{"compound": "Nd2BeO3", "space_group": "Immm", "method": "DFT-PBEsol", "bulk elastic modulus [GPa]": 162}
{"compound": "YTh5N4", "space_group": "P-3m1", "method": "DFT-r2SCAN", "bulk elastic modulus [GPa]": 104}
{"compound": "Li4Ti4Ni5Ge5", "space_group": "I-4", "method": "DFT-r2SCAN", "bulk elastic modulus [GPa]": 129}
{"compound": "ordered Cs₂Te₁.₅Se₀.₅S", "space_group": "P1, no. 1", "method": "r2SCAN+rVV10", "bulk elastic modulus [GPa]": 15}
{"compound": "TeO2", "space_group": "P212121", "expt.": "TeO2 (P43212): bulk modulus 48.7 GPa (single crystal, resonant ultrasound down to 10 K)", "method": "r2SCAN+D4", "bulk elastic modulus [GPa]": 32}
{"compound": "GeSi3", "space_group": "R-3m", "method": "DFT-r2SCAN", "bulk elastic modulus [GPa]": 91}
{"compound": "Tm2NiSn6", "space_group": "Cmmm", "method": "DFT-r2SCAN", "bulk elastic modulus [GPa]": 72}
{"compound": "La2Pt2O7", "space_group": "Fd-3m", "method": "DFT-r2SCAN", "bulk elastic modulus [GPa]": 192}
{"compound": "NiGaAlO₄ (nickel gallium aluminum oxide)", "space_group": "P4₁22, no. 91", "method": "r2SCAN+U+rVV10", "bulk elastic modulus [GPa]": 225}
{"compound": "VRu3C", "space_group": "Pm-3m", "method": "DFT-r2SCAN", "bulk elastic modulus [GPa]": 277}
{"compound": "GaAg₂BTe₄", "space_group": "I4̄, no. 82", "method": "DFT-r2SCAN", "bulk elastic modulus [GPa]": 53}
{"compound": "PbAs₂O₆", "space_group": "P6₃/mcm, no. 193", "method": "DFT-r2SCAN", "bulk elastic modulus [GPa]": 129}